Computed values

When Ag2 Sb1 (space group Fm-3m, No. 225) is calculated with DFT-PBEsol, the formation energy is 0.12 eV/atom.
We ran DFT (r2SCAN) on Se2 Te1 Y2 (space group P-3m1, No. 164) and found that its volume is 29.0 Å³/atom.
When Hf1 Ni1 Si2 (space group Pmn21, No. 31) is calculated with PET-OMat-S (machine-learned potential), the shear modulus (Hill average) is 55.03 GPa, the Young's modulus (Hill average) is 146.6 GPa, the Poisson's ratio (Hill average) is 0.332, the longitudinal speed of sound in a polycrystal is 5.055 km/s, the transverse speed of sound in a polycrystal is 2.534 km/s and the elastic Debye temperature is 349.4 K.
We ran HSE06+BSE on Fr1 I4 Rb3 (space group Cmmm, No. 65) (with the lattice vectors of FrK3I4) and found that its refractive index at 589 nm with excitons is 1.937.
When zinc-blende InP (space group F-43m) (+5.4% shear strain between [001] and [110]) is calculated with DFT (r2SCAN), the energy relative to the unstrained cell is 10.75 meV/atom and the shear stress is 2.473 GPa.
When Heusler TiCo2Sn (space group Fm-3m, No. 225) is calculated with DFT (r2SCAN), the formation energy is -0.39 eV/atom. Measurements on it find a formation enthalpy of -154 kJ/mol (powder, 298 K, high-temperature direct synthesis calorimetry).
When MgCuGaSe3 (space group Cm) is calculated with PET-MAD-S 1.6 (machine-learned potential), the volume is 23.4 Å³/atom.
When Bi1 Cl6 In1 (space group P312, No. 149) is calculated with MN12-SX, the theoretical smallest direct gap is 4.021 eV.
When ordered Hf0.5Zr0.25Ti0.25N (space group P4mm, No. 99) is calculated with HISS, the theoretical band gap is 0.00 eV.
When NbRhAl2 (space group P4/mmm) is calculated with hybrid DFT (HSE06), the formation energy is -0.87 eV/atom.
When C1 Si1 (space group P-6m2, No. 187) is calculated with r²SCAN0, the theoretical smallest direct gap is 3.690 eV. Measurements on C1 Si1 (cubic, F-43m) find a smallest direct gap of 6.0 eV (300 K).
When N1 Sc2 Zr1 (space group Immm, No. 71) is calculated with PET-OMAD-S (machine-learned potential), the shear modulus (Hill average) is 41.97 GPa, the Young's modulus (Hill average) is 109.8 GPa, the Poisson's ratio (Hill average) is 0.308, the longitudinal speed of sound in a polycrystal is 5.729 km/s, the transverse speed of sound in a polycrystal is 3.020 km/s and the elastic Debye temperature is 386.4 K.
When Cr3 Si1 (space group Pm-3n, No. 223) is calculated with PET-OMat-S (machine-learned potential), the volume is 11.5 Å³/atom. Experimentally, it has a volume of 11.81 Å³/atom (diffraction).
When AlB2-type VB2 (uniaxial [0001] strain of +1.5%) is calculated with PBEsol+DMFT, the largest lasting moment of a d shell in the paramagnet is 0.158 μB, the largest instantaneous moment of a d shell is 1.767 μB and the mass enhancement of the quasiparticles is 1.199.
When Se2 Sn1 Ta1 (space group P-6m2, No. 187) is calculated with hybrid DFT (HSE06) (remark: without LO-TO splitting), the highest zone-center phonon frequency is 289 cm-1.
When BVO4 (space group I41/amd) is calculated with mBJ, the mean electron effective mass is 2.56 m_e.
We ran DFT (LDA) on ordered Cs0.5Rb0.25K0.25I (space group Cmmm, No. 65) (remark: doubtful: it includes the strain energy of another functional's geometry) and found that its energy of mixing from Rb3KI4 and Cs3KI4 in the Cmmm structure is 12.62 meV/atom.
When Au2 O1 P2 Se3 (space group Cm, No. 8) is calculated with HSE06+D3(BJ), the formation energy is -0.13 eV/atom.
When C1 Hf1 V2 (space group Cmmm, No. 65) (with the lattice vectors of HfTi2C) is calculated with hybrid DFT (HSE06), the net magnetic moment is 0.25 μB/atom.
When ordered HfTa0.5Nb2.5S6 (space group P1, No. 1) is calculated with DFT (r2SCAN), the mean electron effective mass is 0.53 m_e.
When ordered Cd0.25Mg0.75S0.5Te0.5 (space group Pm, No. 6) (+1.5% biaxial strain in (001), no Poisson relaxation) is calculated with HISS, the theoretical smallest direct gap is 2.207 eV.
When Cl1 F3 Pd1 Rb2 (space group Amm2, No. 38) is calculated with WC (remark: doubtful: it includes the strain energy of another functional's geometry), the formation energy is -1.95 eV/atom.
We ran DFT-PBEsol on Cu1 In1 Te2 (space group I-42d, No. 122) and found that its shear modulus (Hill average) is 20.83 GPa, its Young's modulus (Hill average) is 54.98 GPa, its elastic constant C11 is 68.42 GPa, its elastic constant C12 is 42.70 GPa, its elastic constant C13 is 42.08 GPa and its elastic constant C33 is 67.71 GPa. In the lab, it shows a Young's modulus of 64 GPa (chalcopyrite, ultrasound).
We ran optB88-vdW on Os1 Y3 Zn2 (space group P4/mmm, No. 123) and found that its lowest optical phonon at the zone centre (negative if imaginary) is 72.70 cm⁻¹.